DFT results

WSe3 [Pm-3m], +2.4% (001) biaxial strain by r²SCAN (remark: doubtful: the k-mesh, or the interpolation on it, may be too coarse; without LO-TO splitting) => top optical phonon 235 cm-1
Mg2TiO4 [P-3m1], [1-100], [0001] shear strain component = +4.5% by GGA-PBEsol (remark: without LO-TO splitting) => top optical phonon 758 cm-1; vs experiment: unstrained Mg2TiO4 (alloy, Fd-3m): highest zone-centre phonon 728 cm⁻¹ (Raman spectroscopy)